DFT results

ordered AlP0.6As0.4 (R3m), +2% uniaxial strain parallel to [0001]; PBE; average Poisson strain -0.383 %
GaPO4 (I-4), at the lattice parameters of AlPO4; HSE06@PBE; computed energy gap 6.71 eV [measured: unstrained GaPO4 (P3121): band gap 7.1 eV]
W2TeMoO12 (Pmmm); PBEsol; lattice parameter a 3.797 Å; b-axis length 7.588 Å; lattice constant c 7.593 Å; ρ 5.944 g/cm3; mean NN distance 1.895 Å; minimum distance from Te to its nearest neighbors 1.899 Å
InAlP2 (P-4m2), -3% uniaxial strain along [001]; GFN1-xTB (tight binding) (remark: without LO-TO splitting); highest optical phonon frequency at Γ 373 cm^-1
NiIrSi (F-43m), at the lattice parameters of CoNiSi; r2SCAN; total magnetic moment per atom 0.00 μ_B/atom
ordered Ge0.375Si0.625 (Cm); PBEsol; average volume per atom 22.0 Å^3/atom
Ni2CuFe4 (R-3m); PET-OMat-S (machine-learned potential); wavenumber of the lowest-lying optical phonon at the Brillouin zone centre (negative if imaginary) 105.8 cm^-1
Mg3Y16Ni4Al (R3m); PBE; lattice parameter a 9.631 Å; lattice constant c 23.46 Å
ordered Ge0.5Si0.5O2 (Cmmm), uniaxial ε_[010] = +3%, ε⊥ = 0; PBE; E(ε) − E(0) 10.57 meV per atom; uniaxial stress σ (positive in tension) 12.09 GPa
CuSbS2 (R-3m); PET-OMat-S (machine-learned potential); formation energy from the elements -0.10 eV atom⁻¹ [measured: CuSbS2 (Pnma): formation enthalpy -126.9 kJ/mol (powder, 298 K, EMF with a Cu+ solid electrolyte)]
PbSe, nanosheet; PBE; in-plane ⟨Y2D⟩ 18.02 N/m
TaTiBa2O6 (P4/mmm), +1% biaxial (001) strain at constant perpendicular cell length; PBEsol; average DOS within approximately ±0.2 eV of the Fermi level 0.222 states/eV per atom; E(ε) − E(0) 3.208 meV per atom; avg. in-plane stress (+ = tension) 4.308 GPa